According to rev-vdW-DF2, gallium antimonide [R-3m] has an electronic DOS in a window of about ±0.2 eV centered on the Fermi energy of 0.049 states/eV per atom.

At the DFT-r2SCAN level, SnPdY [F-43m] shows an electronic DOS in a window of about ±0.2 eV centered on the Fermi energy of 1.024 states/eV per atom and a Fermi velocity averaged over the Fermi surface of 3.162 10⁵ m/s.

At the WC level, MoWN [P2/m] (+1.5% [010]/[100] shear strain) shows an electronic DOS in a window of about ±0.2 eV centered on the Fermi energy of 0.552 states/eV per atom, a strain energy Es of 0.851 meV/atom and a shear stress component of 1.538 GPa.

At the WC level, fcc nickel ((001)-plane biaxial strain: +1.5%) shows an electronic DOS in a window of about ±0.2 eV centered on the Fermi energy of 1.729 states/eV per atom, a Fermi velocity averaged over the Fermi surface of 2.769 10⁵ m/s, a spin polarization near EF of -79.36 % and a maximum site-projected spin moment of 0.688 μB. Measurements on unstrained Ni (Fm-3m) find an ordered moment of 0.62 μB (for Ni, neutron scattering).

According to DFT (LDA), L11 CuNi [R-3m] ((0001)-plane biaxial strain: +2%) (remark: doubtful) has an electronic DOS in a window of about ±0.2 eV centered on the Fermi energy of 0.884 states/eV per atom.

At the DFT-PBE level, Mn3NiN [Pm-3m] (-1.5% uniaxial strain along [001]) shows an electronic DOS in a window of about ±0.2 eV centered on the Fermi energy of 1.023 states/eV per atom, a spin polarization near EF of 3.25 % and a maximum site-projected spin moment of 2.233 μB.

According to DFT-PBE, Ag2La [P6/mmm] has an electronic DOS in a window of about ±0.2 eV centered on the Fermi energy of 0.880 states/eV per atom.

At the r2SCAN+rVV10 level, TaSbF [P3m1] shows an electronic DOS in a window of about ±0.2 eV centered on the Fermi energy of 0.353 states/eV per atom and a Fermi velocity averaged over the Fermi surface of 6.158 10⁵ m/s.

At the BLYP level, NiPdGe [P3m1] shows an electronic DOS in a window of about ±0.2 eV centered on the Fermi energy of 0.526 states/eV per atom.

According to PBE+D4, umangite (Cu3Se2) ((001) plane strained biaxially by +2%, remaining dimensions unchanged) has an electronic DOS in a window of about ±0.2 eV centered on the Fermi energy of 0.849 states/eV per atom.

At the DFT-PBEsol level, NiPtFe2 [Cmmm] ((010)-plane biaxial strain: -1%) shows an electronic DOS in a window of about ±0.2 eV centered on the Fermi energy of 0.630 states/eV per atom, a spin polarization near EF of -35.96 %, a maximum site-projected spin moment of 2.649 μB, a strain energy Es of 3.037 meV/atom and an average in-plane normal stress (+ tensile, − compressive) of -3.785 GPa.

According to DFT-r2SCAN, HgSnBi2 [R3m] has an electronic DOS in a window of about ±0.2 eV centered on the Fermi energy of 0.261 states/eV per atom and a Fermi velocity averaged over the Fermi surface of 5.144 10⁵ m/s.

At the r2SCAN+rVV10 level, InCuNi [P3m1] shows an electronic DOS in a window of about ±0.2 eV centered on the Fermi energy of 0.489 states/eV per atom and a Fermi velocity averaged over the Fermi surface of 5.957 10⁵ m/s.

At the optB88-vdW level, body-centered cubic titanium shows an electronic DOS in a window of about ±0.2 eV centered on the Fermi energy of 2.234 states/eV per atom and a Fermi velocity averaged over the Fermi surface of 3.055 10⁵ m/s.

At the WC level, NbMo2 [P-3m1] (+3.6% biaxial strain in the (0001) plane, other dimensions held) shows an electronic DOS in a window of about ±0.2 eV centered on the Fermi energy of 0.585 states/eV per atom and a Fermi velocity averaged over the Fermi surface of 6.870 10⁵ m/s.

According to DFT-PBE, rhombohedral Sb [R-3m] (+2% biaxial strain in the (0001) plane, other dimensions held) (remark: doubtful) has an electronic DOS in a window of about ±0.2 eV centered on the Fermi energy of 0.058 states/eV per atom.

At the LAK level, Ag3Bi [Pm-3m] shows an electronic DOS in a window of about ±0.2 eV centered on the Fermi energy of 0.323 states/eV per atom.

According to DFT-PBE, SnZr3 [Fm-3m] (+4.5% [111] uniaxial strain, lateral dimensions fixed) has an electronic DOS in a window of about ±0.2 eV centered on the Fermi energy of 1.532 states/eV per atom, a Fermi velocity averaged over the Fermi surface of 2.067 10⁵ m/s, a strain energy Es of 20.61 meV/atom and a σ (uniaxial, tension positive) of 6.101 GPa.

At the DFT-PBEsol level, VBiSnTe4 [R3m] shows an electronic DOS in a window of about ±0.2 eV centered on the Fermi energy of 0.485 states/eV per atom, a spin polarization near EF of 85.89 % and a maximum site-projected spin moment of 2.691 μB.

At the DFT-r2SCAN level, Ti2Ag [I4/mmm] (+1% biaxial strain in the (001) plane) shows an electronic DOS in a window of about ±0.2 eV centered on the Fermi energy of 0.518 states/eV per atom, a Fermi velocity averaged over the Fermi surface of 4.017 10⁵ m/s, a strain energy Es of 0.767 meV/atom and an average in-plane normal stress (+ tensile, − compressive) of 0.819 GPa.

At the GFN1-xTB (tight binding) level, SbB3N4 [Imm2] shows an electronic DOS in a window of about ±0.2 eV centered on the Fermi energy of 0.395 states/eV per atom.

At the DFT-PBEsol level, Cu2AgNi [P2_1/m] ((010)-plane biaxial strain: -3%) (remark: doubtful) shows an electronic DOS in a window of about ±0.2 eV centered on the Fermi energy of 0.436 states/eV per atom.

According to DFT-PBE, ZrNi [Pm-3m] has an electronic DOS in a window of about ±0.2 eV centered on the Fermi energy of 1.167 states/eV per atom and a Fermi velocity averaged over the Fermi surface of 4.257 10⁵ m/s.

At the vdW-DF-cx level, tin antimonide [F-43m] shows an electronic DOS in a window of about ±0.2 eV centered on the Fermi energy of 1.046 states/eV per atom and a Fermi velocity averaged over the Fermi surface of 4.557 10⁵ m/s.